Calculated properties

Q: What does PBE0@PBE give for ordered WSe1.5Te0.5 (space group P3m1, #156)?
A: The calculated maximum bandgap in the neighbourhood of the Fermi energy is 1.947 eV and the calculated highest occupied to lowest unoccupied eigenvalue gap is 1.947 eV.

Task: estimate the HSE06@PBE result for zinc-blende GaP (space group F-43m, #216).
Answer: calculated band-gap energy 2.22 eV
In experiments on it, the band gap is 2.24 eV (sphalerite, 298 K).

Q: What does r2SCAN+D3(BJ) give for neutral interstitial Li (Li_i) in berndtite (SnS2) (space group P-3m1, #164) (27-atom cell)?
A: The greatest distance moved by any host atom is 0.225 Å.

Q: What does PET-OMat-S (machine-learned potential) give for a neutral Ag vacancy (next to 12 Ag) in Ag3In (space group P-3m1) (36-atom cell, Ag-rich)?
A: The defect formation enthalpy ΔHf is 0.80 eV.

Q: What does PBEsol give for ordered PbS0.5Se0.5 (11-20) (space group R-3m, #166) (8.6 Å film)?
A: The calculated band-gap energy is 1.23 eV.
As measured, bulk PbS0.5Se0.5 (alloy, Fm-3m) has a band gap of 0.33 eV (300 K).

Q: What does LDA give for an atomically thin sheet of PbTiCl6 (space group R3, #146) (1 layer)?
A: The energy of cleavage is 0.19 J/m².

Q: What does PET-OMat-S+D3(BJ) (machine-learned potential) give for GaAlAsSb (space group P3m1, #156)?
A: The enthalpy of formation is -0.18 eV atom⁻¹.

Q: What does WC give for corundum-type Ti2O3 (0001) (space group R-3c, #167) (9.3 Å film)?
A: The calculated band-gap energy is 0.00 eV.
When bulk Ti2O3 (corundum, R-3c) is measured, the band gap is 0.1 eV (earlier experiment).

Q: What does r²SCAN give for a F dopant on an O site (F_O) in romarchite (SnO) (1 in 16) (remark: doubtful: it includes the strain energy of another functional's geometry)?
A: The substitutional energy is 0.15 eV.

Q: What does PBE give for a Pt dopant on a Ru site (Pt_Ru) in MgRuSn4 (space group I4/mcm, #140) (1 in 4)?
A: The substitutional energy is 0.09 eV.

Q: What does HSE06@PBE give for the (100) surface of ZrO2 (space group P42/nmc) (9.0 Å film)?
A: The calculated band-gap energy is 4.74 eV.
Experimentally, bulk ZrO2 (tetragonal, P42/nmc) has a band gap of 5.8 eV.

Q: What does HSE06@PBE give for an atomically thin sheet of ordered AlSe0.5S0.5 (space group P-3m1, #164) (1 layer)?
A: The calculated band-gap energy is 2.86 eV.

Q: What does r²SCAN give for HfNbCN (space group R3m, #160)?
A: The mean density of states in a window of roughly ±0.4 eV centred on EF is 0.293 states/eV per atom.

Q: What does vdW-DF give for MnCo3 (110) (space group Pmmm, #47) (6.1 Å film)?
A: The mean density of states in a window of roughly ±0.2 eV centred on EF is 1.226 states/eV per atom, the spin polarization P close to the Fermi level is -36.14 % and the maximum local spin moment is 3.784 μ_B.

Q: What does HSE06 give for an atomically thin sheet of SnSb2Te4 (space group R-3m, #166) (2 layers)?
A: The calculated band-gap energy is 0.55 eV.

Q: What does PBEsol give for HfZrCu (100) (space group I4mm, #107) (6.3 Å film)?
A: The average nearest-neighbor distance is 2.734 Å, the vertical distance between the film's topmost and bottommost nuclei is 4.583 Å and the shortest interatomic contact is 2.654 Å.

Q: What does PBE give for ordered In0.5Al0.5Bi (space group R-3m, #166)?
A: The mean density of states in a window of roughly ±0.2 eV centred on EF is 0.615 states/eV per atom.

Q: What does PBEsol give for WIrO4 (space group Cmmm)?
A: The enthalpy of formation is -1.45 eV atom⁻¹.

Q: What does rev-vdW-DF2 give for W2SSe2Te (space group Cm, #8)?
A: The conduction-band effective mass is 0.49 mₑ.

Q: What does MACE-MPA-0+D3(BJ) (machine-learned potential) give for Cl substituting for S (6-fold site) in Sb2S3 (space group R-3m) (under -0.5% of biaxial strain in the (0001) plane, 1 in 21)?
A: The substitutional energy is -0.34 eV.

Task: estimate the HSEsol result for a neutral native O interstitial (O_i) in SiO2 (space group P6322, #182) (36-atom cell) (remark: doubtful).
Answer: calculated maximum bandgap in the neighbourhood of the Fermi energy 3.398 eV
Experiment gives undoped SiO2 (phase not stated) a band gap of 9.0 eV (300 K).

Q: What does optB88-vdW give for orthorhombic PtSi (100) (space group Pnma, #62) (8.4 Å film)?
A: The electron work function is 5.01 eV.
In the lab, PtSi (Pnma) shows a work function of 5.4 eV (300 K).

Task: estimate the HSE06@PBE result for ilmenite-type LiNbO3 (0001) (space group R-3, #148) (18.9 Å film).
Answer: ionization potential (IP) 7.90 eV

Q: What does LDA give for Ge5Si (010) (space group Imm2, #44) (6.1 Å film, hydrogen-capped)?
A: The EA is 3.37 eV.